Simulation summary

1. trigonal MoWS2Se2 in P3m1, neutral W-on-Mo antisite defect (W_Mo), 24 atoms per supercell: GFN1-xTB (tight binding) theoretical max. energy gap near EF 1.201 eV, theoretical HOMO-LUMO gap 1.201 eV [observed: MoWS2Se2 (alloy, P63/mmc): optical gap 1.74 eV (nanostructure, UV-Vis absorbance)]
2. Ga3AlP4 in P3m1, neutral Ga-on-Al antisite, 32-atom cell, from the pure elements: PBE+D3(BJ) (remark: doubtful: it includes the strain energy of another functional's geometry) E_form 0.37 eV
3. Sn2Si4C5Ge in Cm, neutral C vacancy (site 4 of 5), 36-atom cell: r2SCAN+D3(BJ)-ATM+SOC average DOS within approximately ±0.4 eV of the Fermi level 0.028 states/eV per atom
4. CuAu-ordered GaInP2: GFN1-xTB (tight binding) E_mix (ref. GaP and InP, both F-43m) -126.9 meV atom⁻¹
5. tetragonal Sn3TiSi4S16 in I-4m2: PBE+D3(BJ) me* 0.69 m_0
6. vacancy-ordered double perovskite PbCs2Cl6: DFT (PBE) mean atomic volume 35.4 A^3/atom [observed: volume 31.39 Å³/atom (diffraction)]
7. Ba4Sr intermetallic, thin (100)-oriented layer, parent-cubic {210} orientation, thickness of about 11 Å, with replacement of the outermost barium by cesium: revPBE work function 0.52 eV
8. NiCuIn in P3m1, (11-20) surface, 4.2 Å film: DFT (LDA) average DOS within approximately ±0.2 eV of the Fermi level 0.689 states/eV per atom